DFT-PBE run on LiAlTi₂O₆ (space group Pmm2, no. 25), at 6 GPa finished: longest Ti–neighbour distance in the first coordination sphere = 1.900 Å, volumetric strain = -19.31 %
LAK run on LaHfNO₂ (space group I2₁2₁2₁, no. 24) finished: computed direct band gap = 3.394 eV [measured: LaHfNO2 (Pnma): band gap 3.35 eV]
r2SCAN+rVV10 run on GePS₃ (space group Pc, no. 7) finished: ρ_calc = 2.909 g cm⁻³, average distance from each atom to its closest neighbor = 2.109 Å, a-axis lattice constant = 6.398 Å, unit cell dimension b = 7.442 Å, c = 11.46 Å, angle between the a and c axes of the conventional cell = 123.3 deg
DFT-r2SCAN run on tetragonal strontium dicarbide (space group I4/mmm, no. 139), +2% [001] uniaxial strain finished: computed energy gap = 2.0 eV
PW91 run on Pd₆GeSi₂ (space group P-6, no. 174) finished: volume = 15 Å³/atom
DFT-PBEsol run on rutile-type silicon dioxide, -3.6% [110] uniaxial strain finished: wavenumber of the lowest-lying optical phonon at the Brillouin zone centre (negative if imaginary) = 208.7 cm⁻¹, mean high-frequency relative permittivity = 3.455 [measured: unstrained SiO2 (amorphous): electronic permittivity 2.13]
SevenNet-0 (machine-learned potential) run on wurtzite indium(III) antimonide, +0.8% [1-100] uniaxial strain finished: strain energy = 0.261 meV atom⁻¹, longitudinal stress in uniaxial tension (+) or compression (−) = 0.285 GPa
PET-OMat-S (machine-learned potential) run on γ-Ge3N4 (space group Fd-3m) finished: ΔE relative to P31c = 113.8 meV atom⁻¹
GFN1-xTB (tight binding) run on zinc-blende indium(III) phosphide, -1% [110] uniaxial strain finished: strain energy = 0.590 meV atom⁻¹, longitudinal stress in uniaxial tension (+) or compression (−) = -0.724 GPa
DFT-PBEsol run on GeSb2S4, sheet (remark: doubtful: the gap is so narrow that the bands may be crossed or inverted) finished: computed energy gap = 0.0 eV
DFT-PBEsol run on ordered NaCl₀.₇₅Br₀.₂₅ (space group P4/mmm, no. 123) finished: electron band mass = 0.34 m_0
DFT-PBEsol run on LaCrGe₃ (space group P6₃/mmc, no. 194), (0001) biaxial strain, ε = -1% finished: lattice strain perpendicular to the (0001) planes = 0.541 %
SevenNet-l3i5 (machine-learned potential) run on AgCoAl (space group R3m) finished: wavenumber of the lowest-lying optical phonon at the Brillouin zone centre (negative if imaginary) = 73.52 cm⁻¹
MACE-MPA-0 (machine-learned potential) run on MgWO₄ (magnesium tungsten oxide) (space group I4₁/amd, no. 141) finished: wavenumber of the lowest-lying optical phonon at the Brillouin zone centre (negative if imaginary) = -62.70 cm⁻¹
PBE+D3(BJ) run on InBi₃Te₃ (space group R3m, no. 160), (0001) biaxial strain, ε = +2% finished: a-axis lattice constant = 4.397 Å, c = 40.91 Å, ρ_calc = 8.180 g cm⁻³, average distance from each atom to its closest neighbor = 3.093 Å, shortest In nearest-neighbour distance = 2.981 Å, longest In–neighbour distance in the first coordination sphere = 3.270 Å
DFT-PBE run on SnHf₃O₈ (space group Cmmm, no. 65) finished: electron band mass = 0.51 m_0
DFT-PBE run on Ta₂TiSi₆ (space group C222, no. 21) finished: volume = 14 Å³/atom
SevenNet-l3i5 (machine-learned potential) run on Pr3GaC (space group Pm-3m) finished: volume = 27 Å³/atom
DFT-PBE run on Li₂Co₃SbO₈ (space group R-3m, no. 166) finished: ΔHf = -1.4 eV atom⁻¹
DFT-r2SCAN run on W₄Nb₃ (space group C2/m, no. 12), at the lattice parameters of W₄Mo₃ finished: mean density of states in a window of roughly ±0.2 eV centred on EF = 0.438 states/eV per atom
PBE+D3(BJ) run on CuZn₂GaS₄ (space group I-42m, no. 121) finished: hole effective mass (harmonic mean over directions) = 0.440 m_0
DFT-r2SCAN run on AuSn₈Sb (space group C222, no. 21) finished: mean density of states in a window of roughly ±0.2 eV centred on EF = 0.451 states/eV per atom
HSE06+D3(BJ) run on Li₂La₂Si₂Ge (space group Cmc2₁, no. 36) finished: computed energy gap = 0.0 eV
PET-OMat-S (machine-learned potential) run on K2PtC2 (space group P-3m1), +2% uniaxial strain along [11-20] finished: strain energy = 0.912 meV atom⁻¹, longitudinal stress in uniaxial tension (+) or compression (−) = 0.587 GPa